DFT results

Crystal & Symmetry & Case & observed & Theory & Result \\
\hline
rock-salt barium selenide & Fm-3m & at 4 GPa & BaSe (Fm-3m) at ambient pressure: volume = 35.94 Å³/atom (diffraction) & MS2 & volume per atom 33.3 Å^3/atom \\
Zr2Ni & I4/mcm & at 1.5 GPa & - & DFT (PBE) & near-Fermi-level density of states (DOS, window half-width ≈ 0.2 eV) 1.070 states/eV per atom \\
Hg4TeS3 & P-43m & - & - & DFT (PBEsol) & density 7.699 g/cc; avg. NN distance rNN 2.599 Å; unit cell dimension a 6.049 Å; mean Te–neighbor distance (4 nearest neighbors) 2.760 Å; mean S–neighbor distance (4 nearest neighbors) 2.576 Å \\
silver subfluoride (Ag2F) & P-3m1 & +1% uniaxial strain along [1-100] & - & MACE-MPA-0 (machine-learned potential) & minimum optical phonon frequency ω_min at the Γ point (imaginary modes negative) 78.89 cm⁻¹ \\